Compound & Symmetry & Case & Method & Volume [Å^3/atom] & experiment \\
\hline
Nb4P5 & I4/m & - & DFT-r2SCAN & 17.1 & - \\
YLa2O2 & I4/mmm & - & PET-OMat-S (machine-learned potential) & 28.9 & - \\
Ta2YLaO8 & C2 & -1% biaxial strain in the (001) plane & DFT-PBEsol & 12.7 & - \\
C6HBr2N3O6 & C2 & at 3 GPa & r²SCAN+D3(BJ) & 12.2 & C6HBr2N3O6 (C2) at ambient pressure: volume 14.61 Å³/atom (296 K, diffraction) \\
YRh2B2C & I4/mmm & - & r²SCAN+SOC & 12.2 & - \\
In4PAsSb2 & Aem2 & - & DFT-r2SCAN & 30.9 & - \\
C2H6Cl2STe & P21 & - & rVV10 & 15.1 & - \\
Ga7InSe7S & P3m1 & - & rev-vdW-DF2 & 25.1 & - \\
AuCoTi4 & P4/mmm & - & DFT-PBEsol & 15.1 & - \\
Al5NiTi4 & P4/mmm & - & vdW-DF-C09 & 15.2 & - \\
Ge2Si2C & Imm2 & -3.6% biaxial strain in the (100) plane & PET-OMat-S (machine-learned potential) & 16.5 & - \\
Co2Zr2HfSc2 & P1 & +2% uniaxial strain along [100] & PET-OMat-S (machine-learned potential) & 19.6 & - \\
Co4ZrHf2Ge2Si2 & Immm & - & r²SCAN+rVV10 & 14.0 & - \\
Mg3Nb2Se8 & C2/m & - & DFT-PBEsol & 24.9 & - \\
SnGa3Co4 & P4/mmm & - & PET-OMAD-S (machine-learned potential) & 12.3 & - \\
strontium dichloride & P63/mmc & - & SevenNet-l3i5 (machine-learned potential) & 26.1 & SrCl2 (Fm-3m): volume 28.30 Å³/atom (diffraction) \\
MgCuZn2Se4 & I-42m & - & DFT-PBEsol & 22.7 & - \\
Ni3PtGe2 & P4mm & - & PET-OMat-S (machine-learned potential) & 13.3 & - \\
AlBaGeF & P4/nmm & - & PET-MAD-S 1.6 (machine-learned potential) & 22.0 & - \\
Al3PO7 & R3m & - & DFT-HSE06 & 10.1 & - \\
ZnCd2Mg2S5 & P1 & P1 order with 55% unlike pairs & DFT-r2SCAN & 23.0 & - \\
Al2Ir2FeMnTi2 & P-4m2 & - & DFT-PBEsol & 13.1 & - \\
Ge4SO7 & R3 & - & PET-OMat-S (machine-learned potential) & 10.5 & - \\
C6H12AgN2O8 & P-1 & - & HSE06+D3(BJ) & 9.5 & - \\